formula	space group	system	method	remark	calculated electronic band gap [eV]	lab value
TiHfMoSi6	P2	-	HSE06	-	0.0	-
CdAlSbSe	R3m	on the lattice of CdAlSbS	DD-RSH-CAM	-	1.6	-
Ga2Ca3O6	I4/mmm	-	DD-r2SCANH	-	4.6	-
Hg2SnSiAs4	I-4	+2% biaxial strain in the (001) plane, other dimensions held	r2SCAN+rVV10	-	0.0	-
YSc3O8	Cm	+1.6% biaxial strain in the (010) plane	HSE06	-	5.2	-
MgCd2S3	Immm	+3% shear strain between [010] and [001]	revTPSS	-	0.9	-
AcMgGeBr	R-3m	-	r2SCAN+D3(BJ)+SOC	-	1.1	-
Rh2Ir2Fe	Cm	-	SOGGA	not the ground state	0.0	-
ordered Mg0.25Cd0.5Hg0.25S	I-42m	-	rev-vdW-DF2	-	1.1	-
HfSnO3	P21/m	-	TPSSh	-	2.3	-
carbon ditelluride	Pa-3	at p = 6 GPa	HSE06+D3(BJ)	-	0.3	-
B6NP5	Pmm2	-	HSE06	-	1.7	-
ZnSr2PAs	Cmc21	-	EV93	-	1.0	-
K2MgCaI6	Pm	in the unit cell of CaMgTl2I6	mBJ	-	3.9	-
anticotunnite dilithium oxide	-	-	r2SCAN	-	6.7	Li2O (Fm-3m): band gap = 8.0 eV
GaCu2Y2	Cmmm	-	HSEsol	-	0.0	-
WTl6O12	R-3	-	HSE06	-	1.4	-
TlLiC	F-43m	-	r2SCAN	-	0.0	-
Zr2Hf	P6/mmm	-1.5% equibiaxial strain in (0001), other strain components zero	HSE03	-	0.0	unstrained Zr2Hf (phase not stated): band gap = 0 eV (a metal, no gap)
AlGa3NAs3	Pmm2	-	MVS	-	0.0	-
CsRbK2ZnSb2	R3m	-	HSE06	-	1.3	-
ordered Cd0.75Zn0.25O	P-43m	ε_biax = +0.5% in the (110) plane	HISS	-	2.0	unstrained Cd0.75Zn0.25O (alloy, Fm-3m): optical gap = 2.8 eV
PdSr3Ba	Pm-3m	-	LDA	-	0.0	-
BiLiS2	R-3m	-	evGW@r2SCAN	-	2.2	-